Formula, Space group, Case, expt., Method, Remark, Result
AlGaNb2O8, No. 2, -, -, r2SCAN, -, ρ_calc 5.496 g/cm³; avg. NN distance r_NN 1.904 angstrom; length of lattice vector a 4.576 angstrom; lattice parameter b 5.517 angstrom; length of lattice vector c 9.829 angstrom; average bond length from Al to its 6 closest atoms 1.924 angstrom
TaPt2, I4/mmm, "(110) surface, 7.2 Å film", -, HSE06, doubtful: it includes the strain energy of another functional's geometry, surface energy 2.01 J/m²
(311) γ′-TaCo3 surface, -, slab thickness = 5.4 Å, -, optB88-vdW, -, work function 4.23 eV
BeSb2, C2/c, -, -, PBEsol, -, G_VRH 33.90 GPa; modulus of elasticity (Hill average) 84.63 GPa; ν_VRH 0.248
Zr4TiNbN6, No. 156, "neutral niobium-on-zirconium antisite defect (site 4 of 4), 48-site supercell, all Δμ = 0 relative to the elemental phases", -, MACE-MPA-0 (machine-learned potential), "doubtful: the cells may differ in a second way, such as a distortion that only some of them made, so their differences needn't come from the stated change", defect formation energy 1.57 eV
Al2GeO5, No. 63, -, -, LDA, doubtful: it includes the strain energy of another functional's geometry, heat of formation -2.83 eV per atom
Mg4Ni5Sn6, Cm, "neutral Mg vacancy (site 4 of 4), 45-atom cell", -, BEEF-vdW, -, average DOS within approximately ±0.4 eV of the Fermi level 0.492 states/eV per atom
L12 FePd3, -, -, "ordered moment 3.1 μB (Cu3Au type, for Fe, atomically ordered, neutron diffraction)", HSE12s, -, average DOS within approximately ±0.4 eV of the Fermi level 0.380 states/eV per atom; DOS spin polarization near E_F -31.13 %; maximum spin magnetic moment on a single atom 3.996 Bohr magnetons
YBiO3, No. 15, "zinc on the bismuth site, 1 of 8 replaced", "YBiO3 (defective fluorite-type cubic, Fm-3m): smallest direct gap 3.6 eV (film, spectroscopic ellipsometry and optical transmission)", HSE06, -, computed largest eigenvalue gap in the neighborhood of the Fermi level 2.662 eV; computed electronic gap between occupied and empty levels 1.484 eV; total magnetization of the cell 1 Bohr magnetons; maximum spin magnetic moment on a single atom 0.330 Bohr magnetons
1T-NbS2, No. 164, "magnesium on the niobium site, with 11.1% magnesium", -, r²SCAN+D3(BJ), -, average DOS within approximately ±0.4 eV of the Fermi level 0.420 states/eV per atom
(101) CaNi4Sn2 surface, No. 140, slab thickness = 10.9 Å, -, r2SCAN, -, work function 3.96 eV
(11-20) Cu3Sn surface, No. 194, slab thickness = 8.2 Å, -, r²SCAN+SOC, -, average DOS within approximately ±0.2 eV of the Fermi level 0.397 states/eV per atom